DFT results

* Ge₂Se₈TiZr (Immm): MACE-MPA-0 (machine-learned potential) lowest Γ-point phonon frequency excluding acoustic modes (imaginary reported as negative) -83.28 cm^-1
* delta3-MoN, (0001)-plane biaxial strain: +2.25%: DFT-LDA out-of-plane strain normal to (0001) -1.424 %
* ordered HgS₀.₂Te₀.₈ (Cm), at the lattice parameters of Cd₅STe₄: DFT (PBE) average distance from each atom to its closest neighbor 2.776 Å, mean distance between the mercury site and the 4 closest atoms 2.812 Å
* HfTaCN (P3m1): MACE-MPA-0 (machine-learned potential) formation energy -0.79 eV per atom
* cubic perovskite H₃LiSr: SCAN theoretical E_g 2.42 eV
* AsGaIn₂P₂ (P3m1): PBEsol+D3(BJ) theoretical E_g^dir 0.500 eV
* CdCl₂ (Pnnm), at the lattice parameters of CaCl₂: PET-OMAD-S (machine-learned potential) bulk modulus B 16 GPa
* NbSe2 (P63/mmc), at 2 GPa: r²SCAN+rVV10 atomic volume 21.2 Å3/atom [experimental value: NbSe2 (P63/mmc) at ambient pressure: volume 21.44 Å³/atom (diffraction)]
* γ-CuI: GW (G0W0 from PBE) theoretical E_g 1.72 eV [experimental value: band gap 2.95 eV (sphalerite, 298 K, direct)]
* alpha-Li₃N, (0001)-plane biaxial strain: +0.5%: DFT (PBEsol) atomic volume 11.0 Å3/atom [experimental value: unstrained Li3N (P6/mmm): volume 11.36 Å³/atom (diffraction)]
* Al₄AuMn (I422), uniaxial [001] strain of +0.75%: MACE-MPA-0 (machine-learned potential) atomic volume 16.2 Å3/atom
* 4H-SZn: DFT (PBEsol) unit cell dimension a 3.787 Å, c-axis lattice parameter 12.40 Å, density ρ 4.204 g cm⁻³, average distance from each atom to its closest neighbor 2.320 Å, shortest Zn–X distance (X in the first shell) 2.319 Å, longest Zn–neighbour distance in the first coordination sphere 2.325 Å [experimental value: a = 3.814, c = 12.46 Å (4H); SZn (hexagonal, P63mc): density 4.09 g/cm³]
* Ge₂LaO₈Ta (I4̄m2), at the lattice parameters of LaSi₂TaO₈: DFT (PBE) lowest Γ-point phonon frequency excluding acoustic modes (imaginary reported as negative) -85.72 cm^-1, average ε_∞ 4.447, directionally averaged long-wavelength refractive index 2.109, linear birefringence (e-ray index minus o-ray index) 0.096
* ordered Mg₀.₂₅Zn₀.₇₅S (P3m1), (0001)-plane biaxial strain: -1.5%: r²SCAN+D3(BJ) atomic volume 19.6 Å3/atom
* MgOP₄Y₄ (P4̄3m): MACE-MPA-0 (machine-learned potential) formation energy -1.43 eV per atom
* CrFeCo2N4 (Cm), -1.5% biaxial strain in the (001) plane: DFT-LDA DOS near E_F (about ±0.2 eV) 0.722 states/eV per atom